optPBE-vdW run on rhombohedral Sb2Te3 [R-3m, No. 166] finished: V/N = 34.4 Å^3/atom [observed: volume 31.97 Å³/atom (302 K, diffraction)]
DFT (PBEsol) run on Hf2CAs [P6_3/mmc, No. 194] finished: V/N = 15.4 Å^3/atom
hybrid DFT (HSE06) run on TaMo3Pt2Co2 [Fmm2] finished: V/N = 14.1 Å^3/atom
BEEF-vdW run on InGaAsSb [P4/mmm, No. 123], at a pressure of 1 GPa finished: V/N = 24.6 Å^3/atom
MACE-MPA-0 (machine-learned potential) run on rhombohedral BiFeO3 [R3c] finished: V/N = 13.1 Å^3/atom [observed: volume 12.36 Å³/atom (296 K, diffraction)]
DFT (r2SCAN) run on In5N3Sb2 [R3m] finished: V/N = 21.4 Å^3/atom
PET-OMat-S (machine-learned potential) run on Y4CoRh5Sn4 [Pm] finished: V/N = 20.2 Å^3/atom
rVV10 run on BiOF [R-3m] finished: V/N = 15.8 Å^3/atom [observed: BiOF (P4/nmm): volume 14.57 Å³/atom (diffraction)]